First-principles data

vdW-DF2 predicts that In6Al2O (Fm-3m) has an E_f of -0.12 eV per atom.
PBE0 predicts that monoclinic C20H18 (C2) (under 4.5 GPa pressure) has a computed Eg^dir of 4.678 eV.
v2-sregTM gives trigonal NbMo3Se6Te2 (P3m1) (remark: doubtful: the average over energy may be far from the value at the Fermi level itself, and can even change the other way) an electronic density of states near the Fermi level (within about 0.4 eV) of 0.262 states/eV per atom.
r2SCAN meta-GGA predicts that CsHfCl3 (P63/mmc) (remark: doubtful) has an electronic density of states near the Fermi level (within about 0.2 eV) of 0.419 states/eV per atom.
HISS gives cubic HfFe2Al (Fm-3m) (+2% [110] uniaxial strain, lateral dimensions fixed) a computed band-gap energy of 0.00 eV.
r2SCAN meta-GGA predicts that rock-salt magnesium sulphide (Fm-3m) has a computed Eg^dir of 4.657 eV.
PBEsol+DMFT gives MnCo2Al3 (P4/mmm) a long-time d-shell moment in the paramagnet (maximum over sites) of 1.983 Bohr magnetons and a largest equal-time local magnetic moment of any d shell of 2.579 Bohr magnetons.
DFT (PBEsol) gives BaSrNi2Rh4In8 (P2/m) an electronic density of states near the Fermi level (within about 0.4 eV) of 0.548 states/eV per atom, a GH of 28.15 GPa, a Young's modulus E in the Hill approximation of 74.70 GPa, an isotropic Poisson ratio (VRH) of 0.327, a polycrystalline longitudinal elastic wave velocity vl of 3.653 km s⁻¹ and a speed of sound (shear waves, polycrystal) of 1.852 km s⁻¹.
DD-r2SCANH gives orthorhombic ordered Ba0.25Sr0.75O2 (Pmm2) (+1.12% shear deformation between [001] and [100]) a computed band-gap energy of 6.04 eV.
DFT (PBEsol) predicts that orthorhombic Ni2Ag6In (Immm) has a bulk elastic modulus of 130 GPa.
BLYP predicts that trigonal AuIn2SnBi (P3m1) (+3% (0001) biaxial strain) has an average volume per atom of 32.8 Å3/atom.
HSE06 hybrid DFT gives tetragonal yttrium platinum borocarbide (YPt2B2C) (I4/mmm) (ε_[001] = +2%, uniaxial) an electronic density of states near the Fermi level (within about 0.2 eV) of 0.302 states/eV per atom, an energy relative to the unstrained structure of 5.599 meV atom⁻¹ and a uniaxial stress (+ tensile, − compressive) of 6.817 GPa.
In experiments on unstrained ZnS (sphalerite, F-43m), the band gap is 3.54 eV (298 K). HSE06 hybrid DFT gives ZnS (P63mc) (+0.75% uniaxial strain along [1-100]) a computed Eg^dir of 3.372 eV.
HSE06 hybrid DFT gives orthorhombic NbMoAgAl5 (Pmm2) a lowest zone-center optical phonon frequency (negative if imaginary) of 109.0 cm^-1.
SevenNet-0+D3(BJ) (machine-learned potential) predicts that monoclinic C12H32N2S9 (C2) has an E_f of -0.21 eV per atom.
MS-B86bl gives cubic TiRh7 (Fm-3m) (+2% (110) biaxial strain) (remark: doubtful: the k-mesh, or the interpolation on it, may be too coarse) an electronic density of states near the Fermi level (within about 0.2 eV) of 0.878 states/eV per atom.
r2SCAN+D3(BJ) gives monoclinic C4H8CuN2O4 (P21/c) a magnetization M of 0.05 μB per atom.
vdW-DF-cx gives trigonal V6O (P-31m) (cell parameters taken from Fe6O) a computed band-gap energy of 0.00 eV.
BEEF-vdW predicts that Ti2Co3Al (R-3m) has a bulk elastic modulus of 175 GPa.
r2SCAN meta-GGA predicts that rhombohedral SbAlO3 (R3m) has an energy at which optical absorption first reaches 10 per micrometre of 3.877 eV, a reflectivity at 589 nm of 15.14 %, a RI at 589 nm of 2.274, an optical extinction coefficient at a wavelength of 589 nm of 0.000, a RI at 193 nm of 2.153 and an optical extinction coefficient at a wavelength of 193 nm of 1.362.
DFT (PBEsol) predicts that tetragonal URhGa5 (P4/mmm) (ε_[100] = +1.6%, uniaxial) has a lowest zone-center optical phonon frequency (negative if imaginary) of 97.95 cm^-1.
r2SCAN meta-GGA predicts that tetragonal Ti6Fe2Co3Ir (I4mm) (remark: doubtful) has an average volume per atom of 13.6 Å3/atom.
r2SCAN+SOC gives CaMgO2 (Pmmn) (remark: doubtful) a me* of 0.93 mₑ.
DFT (PBEsol) predicts that glaserite-type K3ErV2O8 (P-3m1) has an E_f of -2.58 eV per atom.
DFT (PBEsol) predicts that rhombohedral VNi2Si3 (R3m) has an average volume per atom of 13.1 Å3/atom.
DFT (PBEsol) predicts that tetragonal BAl4P4As (I-4) has a computed band-gap energy of 1.17 eV.
When SbI3 (R-3) is measured, the volume is 42.20 Å³/atom (diffraction). r2SCAN+rVV10 predicts that SbI3 (P-31m) has an average volume per atom of 41.3 Å3/atom.
HISS predicts that monoclinic La2Co2SiGeP2 (P21/m) (antiferromagnetic order between adjacent (010) planes) has an electronic density of states near the Fermi level (within about 0.4 eV) of 0.321 states/eV per atom and a maximum site-projected spin moment of 1.765 Bohr magnetons.
HSE06 hybrid DFT gives orthorhombic Sr2CaMgCl8 (Cmmm) (-1% (100) biaxial strain) a computed Eg^dir of 6.201 eV, an energy relative to the unstrained structure of 1.375 meV atom⁻¹ and a mean in-plane stress (negative in compression) of -0.743 GPa.
r2SCAN meta-GGA predicts that alpha-boric oxide has a me* of 1.60 mₑ.
DFT (PBEsol) predicts that trigonal Ti5Cu3Ga2 (P3m1) has an average volume per atom of 14.9 Å3/atom.
r2SCAN meta-GGA predicts that tetragonal LaRuSn (P4/nmm) has an average volume per atom of 25.3 Å3/atom.